Simulation summary

Within GGA-PBE, Ba3PBi (No. 187) is found to have an atomic volume of 49.8 Å3/atom.
wurtzite silicon carbide was studied in r²SCAN, where its atomic volume equals 10.3 Å3/atom. Experimentally, it has a volume of 10.34 Å³/atom (diffraction).
the Co-Cu compound Co4Cu3 (No. 156) was studied in PET-OMat-S (machine-learned potential), where its atomic volume equals 11.3 Å3/atom.
Ni2Cu3Al2 (R3m) (-3% biaxial strain in the (0001) plane) was studied in PET-OMat-S (machine-learned potential), where its atomic volume equals 11.9 Å3/atom.
ordered Ge0.25Si0.75 (No. 42) (-1.5% axial strain in the [001] direction) was studied in Tersoff (force field), where its atomic volume equals 21.8 Å3/atom.
Ge2BiGaSe5 (No. 156) was studied in DFT-LDA, where its atomic volume equals 22.3 Å3/atom.
beta-FeB (Pnma) (+1.5% uniaxial strain along [010]) was studied in CHGNet 0.3.0 (machine-learned potential), where its atomic volume equals 8.0 Å3/atom. Experiment gives unstrained FeB (Pnma) a volume of 8.23 Å³/atom (300 K, diffraction).
Within PBE+D3(BJ), indium monosulfide (No. 160) is found to have an atomic volume of 26.2 Å3/atom. When InS (Pnnm) is measured, the volume is 23.29 Å³/atom (diffraction).
Within MACE-MPA-0 (machine-learned potential), ordered MgZr0.5Ti0.5O3 (No. 123) is found to have an atomic volume of 12.9 Å3/atom.
the Fe-Co-Ni compound Fe4Co3Ni (No. 123) was studied in EAM (force field), where its atomic volume equals 11.4 Å3/atom.
cesium sodium aluminum chloride (Cs2NaAlCl6) (No. 225) (-1% (001) biaxial strain) was studied in PBE+D3(BJ), where its atomic volume equals 26.6 Å3/atom.
Within SevenNet-0 (machine-learned potential), Ni7CoGe4Si4 (No. 6) (-1% (010) biaxial strain) is found to have an atomic volume of 12.8 Å3/atom.
Within GGA-PBEsol, GeTiO3 (No. 99) is found to have an atomic volume of 12.4 Å3/atom.
Within GGA-PBEsol, neodymium zinc silicide (NdZn2Si2) (No. 139) is found to have an atomic volume of 17.3 Å3/atom.
the Co-Cu-Al compound CoCu2Al (No. 99) was studied in GGA-PBE, where its atomic volume equals 12.0 Å3/atom.
HfZr2O6 (Immm) (at 2.5 GPa) was studied in DFT-LDA, where its atomic volume equals 10.4 Å3/atom.
half-Heusler CoZrAs was studied in RPBE, where its atomic volume equals 16.9 Å3/atom.
Within GFN1-xTB (tight binding), SnSi7 (P3m1) is found to have an atomic volume of 23.0 Å3/atom.
Within BLYP, ordered Ta0.75Nb0.25C (No. 65) is found to have an atomic volume of 11.6 Å3/atom.
antifluorite Li2S (Fm-3m) was studied in MACE-MPA-0 (machine-learned potential), where its atomic volume equals 15.7 Å3/atom. In experiments on it, the volume is 15.62 Å³/atom (diffraction).
Within optB86b-vdW, the Nb-Mo-Al compound NbMoAl6 (No. 123) (P = 16 GPa) is found to have an atomic volume of 14.0 Å3/atom.
Within GGA-PBEsol, rock-salt zinc oxide (No. 225) (+1% axial strain in the [110] direction) is found to have an atomic volume of 9.8 Å3/atom. Experiment gives unstrained ZnO (P63mc) a volume of 11.90 Å³/atom (298 K, diffraction).
Within MACE-MPA-0 (machine-learned potential), silver copper tin antimonide (Ag10Cu2Sn3Sb) (No. 6) (+0.8% axial strain in the [010] direction) is found to have an atomic volume of 18.8 Å3/atom.
tin dioxide (No. 137) was studied in vdW-DF-cx, where its atomic volume equals 11.8 Å3/atom. Experiment gives SnO2 (P42/mnm) a volume of 11.92 Å³/atom (diffraction).